Calculated properties

Pb4Cd2O4BrCl3 [P1], +0.75% isotropic strain within the (010) plane
functional: HSE06
electron band mass: 0.46 m_0

Ti7Co [Pm-3]
functional: HSE06
computed energy band gap: 0.00 eV

Na2Pt3O4 [Immm]
functional: LAK
remark: doubtful
electron band mass: 1.89 m_0

NbCu3Al [Cmcm], +1.5% uniaxial strain along [001], other dimensions held
functional: r²SCAN
computed energy band gap: 0.00 eV

Mo6Al7 [R-3m]
functional: LDA
DOS near E_F (about ±0.4 eV): 0.574 states/eV per atom

LiAg3Cd2Ge2S4Se4 [C2]
functional: SCAN0
computed energy band gap: 2.20 eV

Co6NiTa2Ti2 [P3m1]
functional: LDA
remark: doubtful: it includes the strain energy of another functional's geometry
ΔE_f: -0.26 eV/atom

W5Al2C3 [R-3m], 5 GPa
functional: GGA-PBEsol
cell volume per atom: 12.4 Å³ per atom

Na2LiAg3C6 [R32]
functional: LDA
computed energy band gap: 1.72 eV

RbAsCl4 [C2]
functional: SevenNet-l3i5 (machine-learned potential)
remark: doubtful: it relaxed to a cell whose proportions differ from the given one's by over 8%
polycrystalline shear modulus in the Voigt-Reuss-Hill approximation: 2.81 GPa
aggregate Young's modulus Y (VRH): 7.40 GPa
Poisson's ratio (Voigt–Reuss–Hill average): 0.318
polycrystalline P-wave velocity: 2.097 km s⁻¹
polycrystalline transverse sound velocity: 1.084 km s⁻¹
Debye temperature from elastic wave velocities: 110.5 K

Ta2V2NbCr7Mo4 [I-42m]
functional: GGA-PBEsol
cell volume per atom: 13.7 Å³ per atom

Sc2Cr2CSi2 [C2/m], 12 GPa
functional: MACE-MPA-0 (machine-learned potential)
cell volume per atom: 13.3 Å³ per atom

HfNb6C2N5 [Imm2], 8 GPa
functional: GGA-PBEsol
DOS near E_F (about ±0.4 eV): 0.405 states/eV per atom

VAu4 [C2/m], -2.4% isotropic strain within the (001) plane
functional: PET-OMat-S (machine-learned potential)
cell volume per atom: 16.9 Å³ per atom

In5SbTe9 [P31m]
functional: HSE06+D3(BJ)
computed energy band gap: 0.00 eV

Al4Si2SeS [Aem2]
functional: LDA
remark: doubtful: it includes the strain energy of another functional's geometry
ΔE_f: -0.33 eV/atom

Mo4PtNi [Pm], using the Ru4PtNi cell parameters
functional: HSEsol
computed energy band gap: 0.00 eV

TaRu [P4/mmm], 8 GPa
functional: BLYP
cell volume per atom: 16.1 Å³ per atom
experiment: TaRu (P4/mmm) at ambient pressure: volume 15.37 Å³/atom (diffraction)

La7YO12 [Pm], 3 GPa
functional: PBE0-1/3
strong-absorption edge at α = 10 × 10⁴ cm⁻¹: 6.578 eV
R(589 nm): 11.26 %
refractive index at 589 nm: 2.010
k at 589 nm: 0.000
refractive index at 193 nm: 2.490
k at 193 nm: 0.108

HfPtTe4 [P2/m]
functional: r2SCAN+D3(BJ)
mean bond length between the Hf site and its 6 nearest neighbours: 2.870 Å

Na2CdZnF6 [Fm-3m]
functional: PET-MAD-S 1.6 (machine-learned potential)
ΔE_f: -2.61 eV/atom

KPbBr3 [R-3c]
functional: GGA-PBEsol
computed minimum direct band gap: 2.120 eV

Cr2TiVN4 [Cm]
functional: r²SCAN
remark: doubtful
net spin moment: 0.00 μB/atom

V2PdCu [P4/mmm]
functional: mBEEF
DOS near E_F (about ±0.2 eV): 0.801 states/eV per atom
Fermi-surface average of v_F: 3.383 10⁵ m/s

Cd2PtSn [Cmc2_1], +0.5% strain applied along the [001] axis
functional: GGA-PBEsol
DOS near E_F (about ±0.2 eV): 0.338 states/eV per atom

Ta2Ir [I4/mmm]
functional: PET-OMat-S (machine-learned potential)
remark: without LO-TO splitting
top zone-centre optical mode: 148 cm-1

PbMg2Zn2SeTe4 [Cm]
functional: optPBE-vdW
directional harmonic mean hole mass ⟨1/m_h*⟩⁻¹: 0.614 m_0

Sc2O3 [Pbca], +3.6% biaxial strain in the (100) plane
functional: GGA-PBEsol
directional harmonic mean hole mass ⟨1/m_h*⟩⁻¹: 1.325 m_0
mean in-plane stress (negative in compression): 9.675 GPa

ScWN3 [Pmc2_1]
functional: SG4
median of the optical transition energies: 4.537 eV

BAlN2 [Pca2_1], +1.5% isotropic strain within the (001) plane
functional: PET-OMAD-S (machine-learned potential)
cell volume per atom: 7.9 Å³ per atom

SnTe2 [I4/mcm], using the PbTe2 cell parameters
functional: LDA
DOS near E_F (about ±0.2 eV): 0.221 states/eV per atom
polycrystalline shear modulus in the Voigt-Reuss-Hill approximation: 12.64 GPa
aggregate Young's modulus Y (VRH): 34.24 GPa
elastic tensor component C11: 57.38 GPa
elastic tensor component C12: 49.43 GPa
elastic tensor component C13: 26.86 GPa

Co2NiGa [P4/mmm]
functional: GGA-PBEsol
remark: doubtful: the cell is unstable against strain in DFT
elastic tensor component C44: 120.3 GPa
Poisson's ratio (Voigt–Reuss–Hill average): 0.355